Crystal	Symmetry	Case	Theory	Remark	Result	measured
AgBr2Cl2Cs2Li	Pmm2, #25	-	DFT-r2SCAN	-	reflectance at 589 nm 8.322 %; refractive index n (λ = 589 nm) 1.811; optical extinction coefficient at a wavelength of 589 nm 0.000; refractive index n (λ = 193 nm) 2.236; optical extinction coefficient at a wavelength of 193 nm 0.306	-
AgCu3Sr4	Pmm2, #25	-	DFT-PBEsol	-	density of states within about 0.2 eV of the Fermi energy 0.552 states/eV per atom	-
plumbous bromide (PbBr2)	R-3m, #166	-	rev-vdW-DF2	-	CBM effective mass 0.41 m0	-
MnNiF6	R-3	-	DFT-PBEsol	-	net magnetic moment μ 0.62 μB per atom	saturation moment per atom 0.569 μB (LiSbF6 type, 4.2 K, magnetization vs 1/H)
TaRuFeTl	F-43m	-	DFT-HSE06	-	incompressibility 225 GPa	-
BaTiP2	Cmcm	-	MACE-MPA-0+D3(BJ) (machine-learned potential)	-	isotropic shear modulus μ (Hill approximation) 9.37 GPa; E_VRH 26.66 GPa; ν_H 0.422; polycrystalline longitudinal elastic wave velocity v_l 3.946 km/s; speed of sound (shear waves, polycrystal) 1.446 km/s; θ_D from the mean sound velocity 172.2 K	-
C24H16S2	P21/c, #14	at 2 GPa	SCC-DFTB+LJ (tight binding)	doubtful	hole conductivity effective mass (directional harmonic mean) 5.595 m0	-
Se2Si2TiZr	P4mm, #99	-	DFT-PBEsol	-	incompressibility 120 GPa	-
Hf3In5	Pmmm, #47	-	DFT-HSE06	-	density of states within about 0.2 eV of the Fermi energy 0.340 states/eV per atom	-
ordered Ti5Ta0.5Nb0.5	C2/m, #12	+1.2% biaxial strain in the (001) plane	r2SCAN+rVV10	-	V/N 17.4 Å3/atom	-
CrO8Sn2Ta	Immm, #71	-	r2SCAN+rVV10	-	E_form -2.38 eV/atom	-
MnPd8	I4/mmm, #139	-1% biaxial strain in the (110) plane	DFT-HSE06	-	net magnetic moment μ 0.80 μB per atom	-
Au4V	C2/m, #12	-	PET-OMat-S (machine-learned potential)	-	E_form -0.03 eV/atom	-
Ag2Nb	P6/mmm, #191	+3.38% shear strain between [0001] and [1-100]	DFT-r2SCAN	-	mean nearest-neighbor separation 2.700 Å; shortest Ag–X distance (X in the first shell) 2.700 Å; longest Ag bond length in the first coordination shell 3.066 Å	-
HoFe3Cu2	P6/mmm	-	MACE-MPA-0 (machine-learned potential)	without LO-TO splitting	highest-frequency Γ mode without LO–TO splitting 249 cm⁻¹	-
Cl6CsTaTl	P3m1, #156	-1.5% biaxial strain in the (0001) plane	r2SCAN-L	-	density of states within about 0.2 eV of the Fermi energy 1.091 states/eV per atom; strain energy 2.708 meV per atom; average of the two in-plane principal stresses (tension taken as positive) -0.809 GPa	-
Ag2CdLa2Zn	P-3m1, #164	-	DFT-PBEsol	-	density of states within about 0.4 eV of the Fermi energy 0.735 states/eV per atom	-
CaS3Zn2	C2/m, #12	-	DFT (LDA)	-	hole conductivity effective mass (directional harmonic mean) 0.500 m0	-
Ba2LuO3F	P4/nmm	-	DFT-r2SCAN	-	CBM effective mass 0.67 m0	-
CoHfPd2Si4	Pm, #6	-	PET-OMat-S (machine-learned potential)	doubtful: it relaxed to a cell whose proportions differ from the given one's by over 8%	E_form -0.47 eV/atom	-
RhSbTh	F-43m, #216	-	DFT-r2SCAN	-	CBM effective mass 0.36 m0	-
ordered Nb3In0.25Al0.75	Pmmm, #47	+1.5% uniaxial strain along [010]	SevenNet-l3i5 (machine-learned potential)	-	V/N 18.1 Å3/atom	-
β-iron disilicide	-	at 4 GPa	r2SCAN+rVV10	-	hole conductivity effective mass (directional harmonic mean) 0.269 m0	FeSi2 (Cmce) at ambient pressure: hole mass 0.9 m_e (multi-band fit to Udono's measured conductivity)
Ca3Al2P4	C2/c	-	r2SCAN0	-	computed E_g (direct) 2.786 eV	-